{"compound": "Ni6TaSb", "space_group": "Cmmm", "method": "HSE06 hybrid DFT", "atomic volume [A^3/atom]": 12.2}
{"compound": "rhombohedral LaFeO3", "system": "-1% uniaxial strain parallel to [0001]", "method": "optB86b-vdW", "N(E) within ~0.2 eV of E_F [states/eV per atom]": 0.676, "degree of spin polarisation around E_F [%]": -54.29, "largest local spin magnetic moment μ_spin [μ_B]": 2.937, "experiment": "unstrained LaFeO3 (orthorhombic perovskite, Pnma): ordered moment 4.6 μB (for Fe)"}